DFT results

tungsten ruthenium phosphide (W₃RuP₄) (Pm) by r2SCAN meta-GGA -> formation energy per atom -0.39 eV atom⁻¹
Fe2Ni (P-3m1), (01-11) surface by r2SCAN meta-GGA -> surface formation energy 2.21 J m⁻²
zinc beryllium telluride (ZnBe₄Te₅) (I4̄) by r2SCAN meta-GGA -> mass per unit volume 5.18 g/cm3, energy above the convex hull of competing phases 7 meV atom⁻¹, cohesive energy per atom 3.28 eV atom⁻¹
cesium barium palladium silicide (CsBa₂Pd₂Si₁₅) (R3), gap: HSE06, wavelength: 365, period: 100, width: 30, height: 150 by Meep, on r²SCAN -> wire-grid extinction ratio (ER) at λ = 365 nm 43.4 dB, pass-axis transmittance of the wire grid at 365 nm 62 %
ZnPt3O6 (Cmmm) by HSE06 hybrid DFT -> theoretical band gap 1.23 eV
tantalum iridium boride (TaIrB₂) (P6̄m2) by DFT (PBEsol) -> mass per unit volume 14.35 g/cm3, energy above the convex hull of competing phases 464 meV atom⁻¹, D(EF) 0.55 per eV per atom
strontium tantalum oxide (SrTa₂O₆) (P3̄1m) by r²SCANh -> V/N 14.4 Å³ per atom; vs measured: SrTa2O6 (Pnma): volume = 13.12 Å³/atom (diffraction)
cesium bismuth antimonide (Cs₂BiSb) (P2₁), temperature: 300 by Boltzmann equation in r²SCAN+rVV10 -> direction-averaged lattice thermal conductivity κL at 300 K from dispersion-corrected r2SCAN 0.25 W/(m·K), lowest principal lattice thermal conductivity at 300 K from the phonon Boltzmann equation with r2SCAN force constants 0.18 W/(m·K), ratio of maximum to minimum directional lattice thermal conductivity at 300 K from the Boltzmann transport equation with the r2SCAN functional 1.94, average relative linewidth ⟨Γ/ω⟩ at 300 K from the r2SCAN phonon Boltzmann equation 4.30 %, relative coherence contribution to the lattice thermal conductivity at 300 K (BTE, r2SCAN) 31.00 %